First-principles data

revPBE run on BiLiI4 (No. 74) finished: computed band gap Eg = 1.78 eV
LDA run on FeB-type LaSi (001), 8.9 Å slab finished: average nearest-neighbor distance ⟨dNN⟩ = 2.743 Å, slab thickness between the outermost nuclei = 7.209 Å, minimum distance between any two atoms = 2.433 Å
GGA-PBE run on ZnMgO2 (No. 156), +2.4% biaxial strain in the (0001) plane finished: lattice parameter a = 3.379 Å, c = 5.063 Å
LDA run on zinc-blende InSb (F-43m), (110) surface, 4.6 Å film finished: average nearest-neighbor distance ⟨dNN⟩ = 2.758 Å, slab thickness between the outermost nuclei = 2.920 Å, minimum distance between any two atoms = 2.758 Å
LAK run on BiNaSSe (11-20) (No. 160), 8.3 Å slab finished: E_vac − E_VBM = 5.10 eV
MACE-MPA-0 (machine-learned potential) run on NiSi2 (11-20) (No. 164), 4.3 Å slab finished: γ_surf = 1.14 J m-2
r²SCAN run on GaInN2 (010) (No. 166), 9.5 Å slab (remark: doubtful: the gap is so narrow that the bands may be crossed or inverted) finished: computed minimum direct band gap = 0.071 eV; vs lab value: In0.5Ga0.5N (alloy, wurtzite, P63mc): band gap = 1.75 eV (film, 295 K, optical absorption)
HSE06@PBE run on GaAl2AsSb2 (Pm), neutral Al-on-Ga antisite (next to 3 As and 1 Sb), 24-atom cell finished: computed largest energy gap near the Fermi level = 1.130 eV, computed occupied-unoccupied gap = 1.130 eV